First-principles data

compound; space group; functional; remark; enthalpy of formation [eV atom⁻¹]; experimental value
orthorhombic B₄P₂AsSb; Amm2, No. 38; PET-OMAD-S+D3(BJ) (machine-learned potential); -; -0.06; -
tetragonal ZnHg₃Te₄; I-42m, No. 121; GAM; -; -0.12; -
SrAl2S4; Cccm; r2SCAN+D3(BJ)-ATM; -; -1.76; -
tetragonal Pd₄Zr₃P₄; I-42m, No. 121; LDA; doubtful: it includes the strain energy of another functional's geometry; -0.88; -
orthorhombic Pt₂Ta; Cmcm, No. 63; WC; -; -0.76; -
rhombohedral MoMgF₆; R-3, No. 148; PBEsol; -; -2.83; -
rhombohedral Lu₄Sr₃O₉; R3, No. 146; PBEsol+D3(BJ); -; -3.50; -
rhombohedral Al₄CuPt; R-3m, No. 166; PBEsol; -; -0.53; -
tetragonal LaAgF₄; P4/mmm, No. 123; rMS-RPBEl; -; -2.90; -
Zr4Al7B; P-6m2; HSE06; -; -0.41; -
Ag2GeS3; Cc; LDA; doubtful: it includes the strain energy of another functional's geometry; -0.24; Ag2GeS3 (Cmc21): formation enthalpy = -198 kJ/mol (298 K, EMF)
hexagonal Ga₃RuMg₃Ge₂; P-62m, No. 189; HSE06; -; -0.25; -
tetragonal CuAg₂SbS₄; I-42m, No. 121; r2SCAN+SOC; doubtful: it includes the strain energy of another functional's geometry; -0.22; -
monoclinic SnZr₂S₆; C2/m, No. 12; r2SCAN+rVV10; -; -1.41; -
tetragonal ZrY₄; I4/m, No. 87; r²SCAN; -; 0.11; -
cubic TlPtZrLi; F-43m, No. 216; r²SCAN; -; -0.66; -
monoclinic AuBO₂; C2/c, No. 15; rVV10; -; -1.37; -
monoclinic Cu₈PtNi; P2/m, No. 10; r²SCAN; -; -0.04; -
chalcopyrite GaAgTe₂; -; PET-MAD-S 1.6 (machine-learned potential); -; -0.35; formation enthalpy = -140.2 kJ/mol
tetragonal AuSc₂Hf; P4/mmm, No. 123; PBEsol; -; -0.39; -
orthorhombic MoWN; Imma, No. 74; HSE06; -; -0.17; -
rhombohedral NaPSe₂; R3m, No. 160; r2SCAN-L; -; -0.38; -
CaNiSi2; P63/mmc; r2SCAN+rVV10; -; -0.61; -
cubic AlCuNi₂; Fm-3m, No. 225; HSE06; doubtful: it includes the strain energy of another functional's geometry; -0.37; AlCuNi2 (alloy, Pm-3m): formation enthalpy = -155.6 kJ/mol (high-temperature direct reaction calorimetry)